Computed values

DFT (r2SCAN) gives orthorhombic TaNb3C4 (Pmmm) a unit-cell parameter a of 3.167 Å, a length of lattice vector b of 4.478 Å, a lattice constant c of 6.334 Å, a density of 9.386 g cm⁻³, a mean nearest-neighbor separation of 2.228 Å and a minimum first-shell coordination distance d_min of Nb of 2.225 Å.
WC gives cubic SrNaIn2 (Fm-3m) (uniaxially strained by -1.6% along [110]) an electronic DOS in a window of about ±0.2 eV centered on the Fermi energy of 0.521 states/eV per atom and an average Fermi velocity of 7.885 10⁵ m/s.
PBE0@PBE gives an ultrathin sheet of AuAlSe2 (in-plane ε_xx = ε_yy = +3%) a calculated E_g of 2.09 eV.
CHGNet 0.3.0 (machine-learned potential) gives hexagonal Fe5Si3 (P63/mcm) a mean atomic volume of 11.1 A^3/atom. Experimentally, it has a volume of 11.58 Å³/atom (diffraction).
DFT (PBEsol) gives tetragonal Hf3ZrC4 (P4/mmm) (keeping the Hf3TiC4 lattice) (remark: without LO-TO splitting) an ω_max(Γ) of 669 cm^-1.
LAK gives orthorhombic GdPd (Cmcm) a net magnetic moment μ of 3.77 Bohr magnetons per atom.
DFT (r2SCAN) gives YGaN2 (P4/mmm) a ΔE_f of -0.79 eV per atom.
PET-OMat-S (machine-learned potential) predicts that hexagonal gadolinium sesquioxide (+2% biaxial strain parallel to (0001)) has a mean atomic volume of 14.7 A^3/atom. As measured, unstrained Gd2O3 (Ia-3) has a volume of 15.70 Å³/atom (diffraction).